DFT results

MoReSe₄, 2D slab, -0.5% uniaxial strain along the shortest lattice vector by WC => DOS within ~0.2 eV of EF 0.396 states/eV per atom, E_strained − E_unstrained 0.105 meV atom⁻¹, σ2D (uniaxial, tensile positive) -0.477 N/m
NiAs-type PtSn (P6₃/mmc), biaxially strained by +2.25% in the (11-20) plane by MS2 => DOS within ~0.2 eV of EF 0.391 states/eV per atom, ⟨vF⟩ 9.155 10⁵ m/s
zinc nitride (R-3c) by PBEsol => DOS within ~0.2 eV of EF 0.047 states/eV per atom
Pb7Bi2 (P-31m), -0.8% biaxial strain in the (0001) plane by MVS (remark: doubtful: the k-mesh, or the interpolation on it, may be too coarse) => DOS within ~0.2 eV of EF 0.613 states/eV per atom
Ca₅In₄Al (P4/mmm) by rev-vdW-DF2 => DOS within ~0.2 eV of EF 0.458 states/eV per atom
Ga3AlN2As2 (Pm), +2% biaxial strain in the (001) plane, other dimensions held by HSE06 => DOS within ~0.2 eV of EF 0.011 states/eV per atom
Ta2NbN3 (P-6), -1.5% biaxial strain in the (0001) plane by PBEsol => DOS within ~0.2 eV of EF 0.106 states/eV per atom, E_strained − E_unstrained 10.84 meV atom⁻¹, mean in-plane stress (negative in compression) -10.41 GPa
Ti₃Te₄ (R-3m) by HSE12s => DOS within ~0.2 eV of EF 0.568 states/eV per atom
Ta₄Co₃Ni (Amm2) by r2SCAN => DOS within ~0.2 eV of EF 0.827 states/eV per atom
YTiAu₆ (Pmm2) by HSE06 => DOS within ~0.2 eV of EF 0.355 states/eV per atom
BaMoSbO₆ (P312) by LAK => DOS within ~0.2 eV of EF 0.301 states/eV per atom
HfTa₂Si₂C₅ (R3m) by r2SCAN (remark: doubtful: the average over energy may be far from the value at the Fermi level itself, and can even change the other way) => DOS within ~0.2 eV of EF 0.299 states/eV per atom
Ni3B2 (Immm), -2% uniaxial strain along [001] by MS-PBEl => DOS within ~0.2 eV of EF 0.385 states/eV per atom
Ir₃Co₄ (Immm), external pressure of 9 GPa by PBEsol+SOC => DOS within ~0.2 eV of EF 1.280 states/eV per atom, maximum local spin moment 0.959 Bohr magnetons, largest single-atom μ_orb (magnitude) 0.061 Bohr magnetons
Sr₂RuCuZn₆ (C2/m), biaxially strained by +3% in the (001) plane by PBEsol => DOS within ~0.2 eV of EF 0.494 states/eV per atom, E_strained − E_unstrained 8.068 meV atom⁻¹, mean in-plane stress (negative in compression) 2.020 GPa
Fe₆AlSn (P4/mmm) by r2SCAN => DOS within ~0.2 eV of EF 0.787 states/eV per atom, spin polarisation of the electronic states near the Fermi level -56.33 %, maximum local spin moment 2.712 Bohr magnetons
L10 CoPt (P4/mmm), uniaxial ε_[001] = +1%, ε⊥ = 0 by r2SCAN => DOS within ~0.2 eV of EF 0.749 states/eV per atom, ⟨vF⟩ 4.557 10⁵ m/s, spin polarisation of the electronic states near the Fermi level -59.80 %, maximum local spin moment 2.171 Bohr magnetons, E_strained − E_unstrained 1.367 meV atom⁻¹, uniaxial stress σ (positive in tension) 3.266 GPa [measured: CoPt (P4/mmm): ordered moment 1.7 μB (for Co, on a powder)]
Ru₄IrNi (P3m1) by HSE06 => DOS within ~0.2 eV of EF 0.655 states/eV per atom
Ba₃Ag₃AuIn₂ (Cm), biaxially strained by -1% in the (100) plane by PBEsol => DOS within ~0.2 eV of EF 0.672 states/eV per atom, E_strained − E_unstrained 1.293 meV atom⁻¹, mean in-plane stress (negative in compression) -0.655 GPa
Y₅AuIn₄ (P4/mmm) by BLYP => DOS within ~0.2 eV of EF 0.700 states/eV per atom
UAuP₂ (I4/mmm) by OFR2 => DOS within ~0.2 eV of EF 1.108 states/eV per atom, spin polarisation of the electronic states near the Fermi level 45.37 %
C11b Cr2Al (I4/mmm) by HSE06 => DOS within ~0.2 eV of EF 0.456 states/eV per atom, ⟨vF⟩ 5.013 10⁵ m/s
Mn4C (Pm-3m), on the lattice of Mn4N by r2SCAN => DOS within ~0.2 eV of EF 1.032 states/eV per atom, spin polarisation of the electronic states near the Fermi level -19.27 %, elastic constant C44 47.61 GPa, maximum local spin moment 4.068 Bohr magnetons
CrV₂MoN₄ (P-3m1), under biaxial strain of +2% in the (0001) plane, other dimensions fixed by r2SCAN => DOS within ~0.2 eV of EF 0.379 states/eV per atom, E_strained − E_unstrained 16.95 meV atom⁻¹, mean in-plane stress (negative in compression) 15.09 GPa